When trigonal Hf3TaSe7Te (P3m1) (+3% strain applied along the [0001] axis) is calculated with rVV10, the near-Fermi-level density of states (DOS, window half-width ≈ 0.4 eV) is 0.286 states/eV per atom, the strain energy Es is 2.617 meV per atom and the applied uniaxial stress (σ > 0 for tension) is 1.034 GPa.
We ran MEAM (force field) on wurtzite carborundum and found that its V/N is 10.3 Å³/atom. Measurements on SiC (P63mc) find a volume of 10.34 Å³/atom (diffraction).
We ran PBE+D3(BJ) on orthorhombic selenious anhydride (Pmc21) (-1% (001) biaxial strain) and found that its V/N is 14.6 Å³/atom. In experiments on unstrained SeO2 (P42/mbc), the volume is 14.58 Å³/atom (139 K, diffraction).
We ran rev-vdW-DF2 on trigonal ordered Ga1.5Al1.5N2Sb (P3m1) (pressurized to 4 GPa) (remark: doubtful: the average over energy may be far from the value at the Fermi level itself, and can even change the other way) and found that its near-Fermi-level density of states (DOS, window half-width ≈ 0.4 eV) is 0.221 states/eV per atom.
We ran MEAM (force field) on cubic calcium metal (Im-3m) and found that its V/N is 43.0 Å³/atom. As measured, Ca (Fm-3m) has a volume of 43.93 Å³/atom (298 K, diffraction).
We ran r²SCAN on glaserite-type K1.5Na0.5SeO4 and found that its c33 is 82.98 GPa, its c44 is 16.82 GPa, its Poisson's ratio (Hill) is 0.248, its polycrystalline longitudinal elastic wave velocity vl is 4.398 km/s, its vt (polycrystal) is 2.546 km/s and its Debye characteristic temperature from elastic data is 335.5 K.
We ran r²SCAN on α-zirconium and found that its V/N is 23.5 Å³/atom. In experiments on Zr (P63/mmc), the volume is 23.28 Å³/atom (diffraction).
We ran MACE-MPA-0 (machine-learned potential) on tetragonal BaSr2Nb3O9 (P4/mmm) and found that its V/N is 13.8 Å³/atom.
When monoclinic RuPt3GeSi3 (Pm) is calculated with PET-OMat-S (machine-learned potential), the frequency of the lowest Γ-point optical mode (negative values denote imaginary frequencies) is 46.35 1/cm.
We ran r²SCAN on Ta2MoHg (Fm-3m) (at 4 GPa) and found that its frequency of the lowest Γ-point optical mode (negative values denote imaginary frequencies) is 124.3 1/cm.
When rock-salt SrO (Fm-3m) is calculated with PBE0@PBE, the calculated smallest direct gap is 5.860 eV. In the lab, it shows a smallest direct gap of 5.79 eV (at X, at an unstated temperature, by optical measurements, on a single crystal).
We ran GGA-PBE on an atomically thin sheet of HfSSe and found that its average two-dimensional elastic modulus E2D is 77.55 N/m.
We ran GGA-PBE on an atomically thin sheet of WReO6 and found that its a-axis lattice constant is 3.743 angstrom, its b lattice parameter is 3.778 angstrom, its ⟨dNN⟩ is 1.809 angstrom, its thickness d from the bottommost to the topmost atom is 6.356 angstrom, its min. W–1NN distance is 1.693 angstrom and its longest W–neighbour distance in the first coordination sphere is 1.974 angstrom.
We ran GGA-PBE on tetragonal Ba2SrHf3O9 (P4/mmm) and found that its calculated E_gap is 3.65 eV.
When orthorhombic caustic soda (input structure: Cmcm, No. 63) is calculated with GGA-PBE, the V/N is 11.3 Å³/atom. In the lab, NaOH (P21/m) shows a volume of 10.98 Å³/atom (diffraction).
When hexagonal Pt6GeSi2 (P-62m) (-2% (0001) biaxial strain) is calculated with GGA-PBE, the lattice strain perpendicular to the (0001) planes is 3.448 %.